With r²SCAN, we obtain for PdSmSb [P63/mmc, #194] (remark: metallic, and in good metals electrons carry most of the heat) a K/G of 2.66, a longitudinal sound velocity of 3.97 km/s, a vt of 1.98 km/s, an average sound velocity of 2.23 km/s, a characteristic Debye temperature Θ of 231 K and an amorphous limit of the lattice thermal conductivity of 0.54 W/(m·K).
Calculations on SnCuV2 [P4/mmm, #123] with r²SCAN (remark: metallic, and in good metals electrons carry most of the heat) yield a K/G of 2.83, a longitudinal sound velocity of 4.79 km/s, a vt of 2.34 km/s, an average sound velocity of 2.63 km/s, a characteristic Debye temperature Θ of 316 K and an amorphous limit of the lattice thermal conductivity of 0.86 W/(m·K).
With r²SCAN, we obtain for Sr3Zn3In2 [Cmcm] (remark: metallic, and in good metals electrons carry most of the heat) a K/G of 2.07, a longitudinal sound velocity of 3.43 km/s, a vt of 1.86 km/s, an average sound velocity of 2.07 km/s, a characteristic Debye temperature Θ of 204 K and an amorphous limit of the lattice thermal conductivity of 0.43 W/(m·K).
With r²SCAN, we obtain for In4Ag2Y3 [C2/m, #12] (remark: metallic, and in good metals electrons carry most of the heat) a K/G of 1.79, a longitudinal sound velocity of 4.11 km/s, a vt of 2.32 km/s, an average sound velocity of 2.58 km/s, a characteristic Debye temperature Θ of 266 K and an amorphous limit of the lattice thermal conductivity of 0.58 W/(m·K).
Calculations on IrMnBaAs2 [I-4m2, #119] with r²SCAN (remark: metallic, and in good metals electrons carry most of the heat) yield a K/G of 2.16, a longitudinal sound velocity of 3.80 km/s, a vt of 2.03 km/s, an average sound velocity of 2.27 km/s, a characteristic Debye temperature Θ of 243 K and an amorphous limit of the lattice thermal conductivity of 0.56 W/(m·K).
With r²SCAN+U, we obtain for CoSO4F [P-1, #2] a K/G of 2.45, a longitudinal sound velocity of 5.23 km/s, a vt of 2.69 km/s, an average sound velocity of 3.01 km/s, a characteristic Debye temperature Θ of 392 K and an amorphous limit of the lattice thermal conductivity of 1.1 W/(m·K).
With r²SCAN, we obtain for Ru2MnCr [Amm2, #38] (remark: metallic, and in good metals electrons carry most of the heat) a K/G of 1.76, a longitudinal sound velocity of 5.76 km/s, a vt of 3.27 km/s, an average sound velocity of 3.64 km/s, a characteristic Debye temperature Θ of 457 K and an amorphous limit of the lattice thermal conductivity of 1.2 W/(m·K).
With r²SCAN, we obtain for Ir5Sc [Cmmm, #65] (remark: metallic, and in good metals electrons carry most of the heat) a K/G of 1.73, a longitudinal sound velocity of 5.25 km/s, a vt of 3.00 km/s, an average sound velocity of 3.33 km/s, a characteristic Debye temperature Θ of 404 K and an amorphous limit of the lattice thermal conductivity of 1.0 W/(m·K).
With r²SCAN, we obtain for BaSO4 [P21/c] a K/G of 2.31, a longitudinal sound velocity of 4.64 km/s, a vt of 2.43 km/s, an average sound velocity of 2.72 km/s, a characteristic Debye temperature Θ of 326 K and an amorphous limit of the lattice thermal conductivity of 0.86 W/(m·K). In experiments on BaSO4 (Pnma), the longitudinal speed of sound is 4.37 km/s (from the elastic moduli and density). In experiments on BaSO4 (barite, Pnma), the transverse speed of sound is 2.22 km/s (isotropic polycrystal average).
Calculations on IrIn6Se2S [P1, #1] with r²SCAN+rVV10 (remark: metallic, and in good metals electrons carry most of the heat) yield a K/G of 2.67, a longitudinal sound velocity of 3.05 km/s, a vt of 1.53 km/s, an average sound velocity of 1.71 km/s, a characteristic Debye temperature Θ of 170 K and an amorphous limit of the lattice thermal conductivity of 0.38 W/(m·K).
With r²SCAN, we obtain for YZrRh2 [P4/mmm] (remark: metallic, and in good metals electrons carry most of the heat) a K/G of 3.60, a longitudinal sound velocity of 4.70 km/s, a vt of 2.12 km/s, an average sound velocity of 2.39 km/s, a characteristic Debye temperature Θ of 267 K and an amorphous limit of the lattice thermal conductivity of 0.70 W/(m·K).
Calculations on beta-MgSO4 with r²SCAN yield a K/G of 1.55, a longitudinal sound velocity of 6.98 km/s, a vt of 4.11 km/s, an average sound velocity of 4.56 km/s, a characteristic Debye temperature Θ of 603 K and an amorphous limit of the lattice thermal conductivity of 1.7 W/(m·K).
Calculations on Mg2Ir2Ge [Immm] with r²SCAN (remark: metallic, and in good metals electrons carry most of the heat) yield a K/G of 2.33, a longitudinal sound velocity of 4.58 km/s, a vt of 2.39 km/s, an average sound velocity of 2.68 km/s, a characteristic Debye temperature Θ of 310 K and an amorphous limit of the lattice thermal conductivity of 0.79 W/(m·K).
Calculations on Ruddlesden-Popper Zn2K3F7 with r²SCAN yield a K/G of 2.23, a longitudinal sound velocity of 5.24 km/s, a vt of 2.78 km/s, an average sound velocity of 3.10 km/s, a characteristic Debye temperature Θ of 380 K and an amorphous limit of the lattice thermal conductivity of 1.0 W/(m·K).
With r²SCAN, we obtain for Al2ZnMn [I-4m2, #119] (remark: metallic, and in good metals electrons carry most of the heat) a K/G of 1.28, a longitudinal sound velocity of 6.21 km/s, a vt of 3.84 km/s, an average sound velocity of 4.24 km/s, a characteristic Debye temperature Θ of 523 K and an amorphous limit of the lattice thermal conductivity of 1.3 W/(m·K).
Calculations on TiFePd6 [P4/mmm] with r²SCAN (remark: metallic, and in good metals electrons carry most of the heat) yield a K/G of 2.36, a longitudinal sound velocity of 5.32 km/s, a vt of 2.77 km/s, an average sound velocity of 3.10 km/s, a characteristic Debye temperature Θ of 378 K and an amorphous limit of the lattice thermal conductivity of 1.0 W/(m·K).
With r²SCAN, we obtain for Zr5Ru6Sb [Immm] (remark: metallic, and in good metals electrons carry most of the heat) a K/G of 2.38, a longitudinal sound velocity of 5.65 km/s, a vt of 2.93 km/s, an average sound velocity of 3.28 km/s, a characteristic Debye temperature Θ of 379 K and an amorphous limit of the lattice thermal conductivity of 0.96 W/(m·K).
With r²SCAN, we obtain for AgMgVO4 [Pnma] a K/G of 2.51, a longitudinal sound velocity of 5.78 km/s, a vt of 2.95 km/s, an average sound velocity of 3.30 km/s, a characteristic Debye temperature Θ of 430 K and an amorphous limit of the lattice thermal conductivity of 1.2 W/(m·K).
Calculations on V2BiYO8 [I-4m2, #119] with r²SCAN yield a K/G of 2.93, a longitudinal sound velocity of 6.01 km/s, a vt of 2.91 km/s, an average sound velocity of 3.27 km/s, a characteristic Debye temperature Θ of 406 K and an amorphous limit of the lattice thermal conductivity of 1.1 W/(m·K).
With r²SCAN+rVV10, we obtain for yellow-phase SnRbI3 a K/G of 2.15, a longitudinal sound velocity of 2.42 km/s, a vt of 1.29 km/s, an average sound velocity of 1.45 km/s, a characteristic Debye temperature Θ of 125 K and an amorphous limit of the lattice thermal conductivity of 0.23 W/(m·K).
Calculations on MoSc [Imma, #74] with r²SCAN (remark: metallic, and in good metals electrons carry most of the heat) yield a K/G of 1.97, a longitudinal sound velocity of 5.44 km/s, a vt of 2.99 km/s, an average sound velocity of 3.34 km/s, a characteristic Debye temperature Θ of 371 K and an amorphous limit of the lattice thermal conductivity of 0.89 W/(m·K).
With r²SCAN+U+rVV10, we obtain for NiCs2O2 [I4/mmm, #139] a K/G of 2.76, a longitudinal sound velocity of 3.05 km/s, a vt of 1.51 km/s, an average sound velocity of 1.69 km/s, a characteristic Debye temperature Θ of 171 K and an amorphous limit of the lattice thermal conductivity of 0.39 W/(m·K).
Calculations on AlPd4V [P4/mmm, #123] with r²SCAN (remark: metallic, and in good metals electrons carry most of the heat) yield a K/G of 2.62, a longitudinal sound velocity of 5.15 km/s, a vt of 2.59 km/s, an average sound velocity of 2.90 km/s, a characteristic Debye temperature Θ of 354 K and an amorphous limit of the lattice thermal conductivity of 0.97 W/(m·K).
With r²SCAN, we obtain for Fe3W [Fm-3m, #225] (remark: metallic, and in good metals electrons carry most of the heat) a K/G of 2.15, a longitudinal sound velocity of 5.50 km/s, a vt of 2.95 km/s, an average sound velocity of 3.29 km/s, a characteristic Debye temperature Θ of 422 K and an amorphous limit of the lattice thermal conductivity of 1.2 W/(m·K).
Calculations on Al3ZnPt2 [Pmc21, #26] with r²SCAN (remark: metallic, and in good metals electrons carry most of the heat) yield a K/G of 2.31, a longitudinal sound velocity of 4.74 km/s, a vt of 2.48 km/s, an average sound velocity of 2.78 km/s, a characteristic Debye temperature Θ of 336 K and an amorphous limit of the lattice thermal conductivity of 0.89 W/(m·K).
With r²SCAN, we obtain for GaAuPt6 [P4/mmm, #123] (remark: metallic, and in good metals electrons carry most of the heat) a K/G of 5.58, a longitudinal sound velocity of 3.90 km/s, a vt of 1.49 km/s, an average sound velocity of 1.68 km/s, a characteristic Debye temperature Θ of 202 K and an amorphous limit of the lattice thermal conductivity of 0.62 W/(m·K).
With r²SCAN, we obtain for Tb(SO4)F·H2O [P21/c, #14] a K/G of 1.74, a longitudinal sound velocity of 4.91 km/s, a vt of 2.80 km/s, an average sound velocity of 3.11 km/s, a characteristic Debye temperature Θ of 423 K and an amorphous limit of the lattice thermal conductivity of 1.2 W/(m·K).
Calculations on Ba3LaS4 [P2/c] with r²SCAN+rVV10 (remark: metallic, and in good metals electrons carry most of the heat) yield a K/G of 1.81, a longitudinal sound velocity of 4.54 km/s, a vt of 2.56 km/s, an average sound velocity of 2.85 km/s, a characteristic Debye temperature Θ of 272 K and an amorphous limit of the lattice thermal conductivity of 0.55 W/(m·K).
Calculations on Zn2Pt2RhMgY3 [Amm2, #38] with r²SCAN (remark: metallic, and in good metals electrons carry most of the heat) yield a K/G of 2.91, a longitudinal sound velocity of 4.17 km/s, a vt of 2.02 km/s, an average sound velocity of 2.27 km/s, a characteristic Debye temperature Θ of 250 K and an amorphous limit of the lattice thermal conductivity of 0.62 W/(m·K).
Calculations on ordered ScHf0.5Zr0.5N2 [P2/m, #10] with r²SCAN (remark: metallic, and in good metals electrons carry most of the heat) yield a K/G of 1.34, a longitudinal sound velocity of 8.02 km/s, a vt of 4.91 km/s, an average sound velocity of 5.42 km/s, a characteristic Debye temperature Θ of 713 K and an amorphous limit of the lattice thermal conductivity of 1.9 W/(m·K).
Calculations on Mg3Mn3O10B2 [P1, #1] with r²SCAN+U yield a K/G of 2.21, a longitudinal sound velocity of 8.04 km/s, a vt of 4.27 km/s, an average sound velocity of 4.77 km/s, a characteristic Debye temperature Θ of 665 K and an amorphous limit of the lattice thermal conductivity of 2.0 W/(m·K).
Calculations on Mn5O9F [P1, #1] with r²SCAN+U+rVV10 yield a K/G of 1.54, a longitudinal sound velocity of 5.56 km/s, a vt of 3.28 km/s, an average sound velocity of 3.64 km/s, a characteristic Debye temperature Θ of 492 K and an amorphous limit of the lattice thermal conductivity of 1.4 W/(m·K).